DFT results

When indium oxide fluoride (#14) is calculated with PET-OMat-S (machine-learned potential) (remark: doubtful), the volume per atom is 13 Å3/atom. In the lab, InOF (Fddd) shows a volume of 12.48 Å³/atom (diffraction). We ran vdW-DF3-opt1 on AlNbRh₂ (#225) and found that its volume per atom is 15 Å3/atom. We ran PBEsol on Mg3Ta2NbPt6 (Cmmm) and found that its volume per atom is 16 Å3/atom. We ran PET-OMat-S+D3(BJ) (machine-learned potential) on ordered Mg₀.₇₅Zn₀.₂₅O (#221) (under 10 GPa pressure) and found that its volume per atom is 9 Å3/atom.